First-principles data

pyrite-type rhodium ditelluride was studied in r²SCAN, where its a-axis lattice constant equals 6.500 Å. Measurements on it find a = 6.442 Å (C2).
Within RPBE, MoW₂Re [Ama2, orthorhombic] is found to have a computed E_g of 0.00 eV.
B3 aluminum phosphide was studied in LDA, where its cell volume per atom equals 20.1 A^3/atom.
Within GGA-PBE, Bi substituting for Se (next to 6 Ge) in a sheet of ScGe2SbSe5 (5% Bi) (remark: doubtful) is found to have an E_vac − E_F of 4.81 eV.
Within LDA, In₂AlGaN₄ [Pm, monoclinic] is found to have a heat of formation of -0.80 eV per atom.
The (110) face of beta-cristobalite silica [I4̄2d, tetragonal] (5.3 Å thick film) was studied in RPBE+D3, where its electron affinity (EA) equals 2.60 eV. Experiment gives SiO2 (phase not stated) an electron affinity of 0.9 eV.
Within GGA-PBEsol, the (112̄0) face of wurtzite indium nitride [P6₃mc, hexagonal] (7.1 Å thick film) is found to have an ionisation energy of 5.41 eV.
Within r²SCAN, the (010) face of NiCuAl [Cm, monoclinic] (5.5 Å thick film) is found to have a computed E_g of 0.00 eV.
Within SCAN, ordered Ge₀.₅Si₀.₅O₂ [Cc, monoclinic] (remark: doubtful: it includes the strain energy of another functional's geometry) is found to have a heat of formation of -2.39 eV per atom.
A free-standing 2D crystal of aluminum oxychloride [Pmmn, orthorhombic] (2L) was studied in r²SCAN+D4, where its electron affinity (EA) equals 1.34 eV.
Co3Cu2 [Immm] was studied in GGA-PBE, where its total magnetic moment per atom equals 0.97 μ_B/atom.
The point defect P_Te (site 1 of 2) in ε-gallium telluride [P6̄m2, hexagonal] (1 out of 16) was studied in r²SCAN+D3(BJ), where its a-axis lattice constant equals 4.060 Å, its c equals 16.43 Å, its mean distance between the dopant and its 3 nearest neighbours equals 2.354 Å and its per-atom volume change ΔV/V_0 equals -3.033 %.
The (110) surface of TiW4 [C2/m] (8.4 Å film) was studied in r²SCAN, where its E_vac − E_F equals 4.40 eV.
The (101̄0) face of C14 zirconium dialuminide (13.7 Å thick film) was studied in r²SCAN, where its mean nearest-neighbor separation equals 2.749 Å, its separation of the film's two opposite outermost atomic planes equals 12.59 Å and its shortest nearest-neighbor distance equals 2.481 Å.
The (112̄0) face of tungsten mononitride [P6₃mc, hexagonal] (8.7 Å thick film) was studied in GGA-PBEsol, where its surface formation energy equals 1.70 J m⁻².
The (112̄0) face of Li₂ZnSi₃ [P3m1, trigonal] (8.1 Å thick film) was studied in rSCAN, where its E_vac − E_F equals 4.23 eV.
Within PET-OMat-S (machine-learned potential), the point defect Bi_Te (site 3 of 8) in ZrMo₃Te₈ [Pm, monoclinic] (1 out of 16) (remark: doubtful: it includes the strain energy of another functional's geometry) is found to have an energy of substitution of 0.72 eV.
A free-standing 2D crystal of MnPtSe₂S₂ was studied in HSEsol, where its electron affinity (EA) equals 5.44 eV.
A sheet of BAs [P63/mmc] (4 layers) was studied in rev-vdW-DF2 (remark: doubtful: the gap is so narrow that the bands may be crossed or inverted), where its computed E_g (direct) equals 0.055 eV. Experimentally, bulk BAs (zinc blende, F-43m) has a smallest direct gap of 4.12 eV (300 K, spectroscopic ellipsometry).
ordered Hf₀.₅Ti₀.₅O₂ [Pmc2₁, orthorhombic] was studied in r²SCAN, where its a-axis lattice constant equals 3.861 Å, its b-axis length equals 9.329 Å and its c equals 6.136 Å.
The (001) surface of ZrO2 [Pnma] (4.8 Å film) was studied in r²SCAN, where its ionisation energy equals 6.16 eV.
Within EAM (force field), the (101̄0) face of hcp ruthenium [P6₃/mmc, hexagonal] (9.3 Å thick film) is found to have a surface formation energy of 2.93 J m⁻².
Within GGA-PBEsol, the (110) face of Mn₂ZnAl [P4/mmm, tetragonal] (7.7 Å thick film) is found to have a mean nearest-neighbor separation of 2.554 Å, a separation of the film's two opposite outermost atomic planes of 5.882 Å and a shortest nearest-neighbor distance of 2.527 Å.
Within GGA-PBEsol, the point defect N_O (site 3 of 5) in Li₂H₂SeO₅ [P2₁, monoclinic] (dopant: N, 5%) is found to have a net spin magnetisation per cell of 1 Bohr magnetons and a largest single-site spin moment (m_max) of 0.553 Bohr magnetons.
Within HSE06@PBE, the (001) surface of rock-salt AgBr [Fm-3m] (8.8 Å film) is found to have a computed E_g (direct) of 3.559 eV. When bulk AgBr (phase not stated) is measured, the smallest direct gap is 4.44 eV (4.2 K, exciton peak plus binding energy, optical absorption).
Within GGA-PBEsol, Al₂PN [P4̄m2, tetragonal] is found to have a cell volume per atom of 14.8 A^3/atom.
Within LDA, YScInGaN₄ [P2/m, monoclinic] is found to have an effective mass of electrons of 0.47 mₑ.
The (101̄0) face of 4H-silicon carbide [P6₃mc, hexagonal] (d_slab = 5.4 Å, hydrogen termination) was studied in GGA-PBE, where its ionisation energy equals 5.12 eV.
Within HSE06@PBE, diamond cubic silicon is found to have a computed E_g of 1.18 eV. As measured, it has a band gap of 1.12 eV (adamantine, 300 K).
Fe2TeSe3 [Pm] was studied in r²SCAN, where its mass density equals 7.457 g/cm³, its mean nearest-neighbor separation equals 2.396 Å, its a-axis lattice constant equals 4.912 Å, its b-axis length equals 3.667 Å, its c equals 5.890 Å and its ∠(a, c) of the conventional cell equals 91.45 degrees.
Within GGA-PBEsol, the (110) face of rock-salt barium oxide (7.8 Å thick film) is found to have a separation of the film's two opposite outermost atomic planes of 5.859 Å and a shortest nearest-neighbor distance of 2.489 Å.
Within SevenNet-0 (machine-learned potential), N substituting for C (site 1 of 2) in Ta6AlSiC4 [P-6m2] (1 in 16) is found to have an energy of substitution of -0.99 eV.